DFT results

Task: estimate the PBE+D3(BJ) result for a sheet of TaWSe4 [Pmmn] (2 layers).
Answer: cleaving energy 0.6 J m-2

Task: estimate the DFT-LDA result for MgPt3N3F3 [Pm].
Answer: near-Fermi-level density of states (DOS, window half-width ≈ 0.4 eV) 0.339 states/eV per atom

Q: What does optB88-vdW give for a tin-for-silicon substitution (Sn_{Si}) (next to 1 Co and 3 Ni) in CoNi3Si8 [Pmmm] (1/16 substitution) (remark: doubtful: it includes the strain energy of another functional's geometry)?
A: The ΔE_sub is 1.2 eV.

Task: estimate the GGA-PBEsol result for a silicon-for-gallium substitution (Si_{Ga}) in InGaSe2 [P4/mmm] (12.5% Si doping).
Answer: near-Fermi-level density of states (DOS, window half-width ≈ 0.4 eV) 0.367 states/eV per atom

Task: estimate the PW91 result for a neutral carbon vacancy (V_{C}) (next to 4 W) in WSiC2 [P3m1] (supercell of 32 atoms).
Answer: near-Fermi-level density of states (DOS, window half-width ≈ 0.4 eV) 0.298 states/eV per atom

Q: What does r²SCAN give for the (1 1 0) zircon-type ZrSiO4 surface (4.7 Å thin film)?
A: The ionization potential (IP) is 8.1 eV.

Task: estimate the PBE+D3 result for an arsenic-for-sulfur substitution (As_{S}) in niningerite (MgS) (1/27 substitution).
Answer: theoretical largest energy gap near the Fermi level 1.868 eV and theoretical HOMO-LUMO gap 0.000 eV

Q: What does WC give for a sheet of rucklidgeite (PbBi2Te4) [R-3m] (2 layers)?
A: The theoretical minimum direct band gap is 0.561 eV.

Q: What does GGA-PBEsol give for an ultrathin sheet of Hf3Se5Te [Cm] (1 ML) (remark: doubtful: it includes the strain energy of another functional's geometry)?
A: The formation enthalpy is -1.2 eV per atom.

Q: What does GGA-PBE give for the (010) surface of Zr2GaBi [Amm2] (5.9 Å film)?
A: The work function Φ is 3.8 eV.

Task: estimate the GFN1-xTB (tight binding) result for a phosphorus-for-selenium substitution (P_{Se}) in a sheet of NbSSe (14.3% P doping).
Answer: near-Fermi-level density of states (DOS, window half-width ≈ 0.4 eV) 1.114 states/eV per atom

Q: What does SevenNet-l3i5+D3(BJ) (machine-learned potential) give for an ultrathin sheet of BiSb3Te6 [Cm] (1 ML)?
A: The formation enthalpy is -0.1 eV per atom.

Q: What does EAM (force field) give for CuPt-type PtAg?
A: The atomic volume is 15 Å³/atom.

Q: What does PBE+D3(BJ) give for a sheet of TaWS4 [Cm] (2 layers)?
A: The cleaving energy is 0.6 J m-2.

Q: What does GGA-PBEsol give for the (0 1 0) marcasite-type RuAs2 surface [Pnnm] (6.2 Å thin film)?
A: The average nearest-neighbor distance ⟨dNN⟩ is 2.378 Å, the film thickness (nucleus to nucleus) is 4.796 Å and the shortest interatomic distance is 2.341 Å.

When LiZn (Fd-3m) is measured, the volume is 15.14 Å³/atom (diffraction).
Q: What does PET-MAD-S 1.6 (machine-learned potential) give for B32 LiZn?
A: The atomic volume is 14 Å³/atom.